First-principles data

According to HSE06, SrMg2As2 (P-3m1) has a p-type Fermi surface complexity factor calculated with the HSE06 hybrid functional of 1.6, a m_h* in the lightest direction (HSE06) of 0.58 m_0, a largest principal hole effective mass (HSE06) of 0.61 m_0, a minimum same-k energy spacing between the topmost valence band and the next near the valence band maximum in HSE06 of 0.01 eV, an assured N_v*K* for holes (HSE06) of 1.6 and an assured hole density-of-states effective mass (HSE06) of 0.81 m_0.
At the the study of a defect (r2SCAN, along one configuration coordinate) level, Sb on Te's site in TeSO4 (Cc) shows a full width at half-maximum (FWHM) of the defect-related PL band at 300 K of 0.66 eV and a Huang-Rhys factor of the defect of 15.3.
According to PBEsol, thorium ruthenium silicide (ThRu3Si2) (P6/mmm) has a ΔE_f of -0.8 eV/atom.
According to LDA, the (10-10) surface of InHf3N2 (P63/mmc) has an E_surf of 1.9 J m-2.
Experiment gives CdTe (F-43m) a volume of 34.01 Å³/atom (diffraction). According to r2SCAN+rVV10, cadmium telluride (CdTe) (spin-restricted) has a volume of 35 A^3/atom.
According to r2SCAN, Ag3SbS4 (Pmn21) has a volume of 24 A^3/atom.
According to HSE06, AuS2Br (C2221) has a calculated VBM–CBM gap of 1.5 eV.
At the r2SCAN level, Hf36Ni intermetallic (P-3m1) (spin-restricted) shows a mass density of 13.11 g/cm^3, an atomization energy per atom of 6.28 eV/atom and a density of states at the Fermi energy of 0.869 per eV per atom.
At the r2SCAN level, Co8Sn intermetallic (I4/mmm) shows a maximum local magnetic moment of 1.90 Bohr magnetons, a net magnetization of 1.55 T, an abs(P(E_F)) of 50 % and a ferromagnetic stabilization energy relative to the lowest competing magnetic order of 149 meV per magnetic atom.
According to HSE06, ordered LaZr0.125Ti0.875SbO6 (P312) has a calculated VBM–CBM gap of 4.8 eV.
Experimentally, CuNbO3 (C2/m) has a volume of 13.54 Å³/atom (diffraction). According to r2SCAN+U, copper niobium oxide (CuNbO3) (R3c) has a volume of 11 A^3/atom.
Experimentally, Ba0.25Sr0.75TiO3 (alloy, Pm-3m) has a band gap of 3.4 eV (film, UV-vis spectrophotometry). At the HSE06 level, ordered Ba0.25Sr0.75TiO3 (P4/mmm) shows a calculated VBM–CBM gap of 3.3 eV.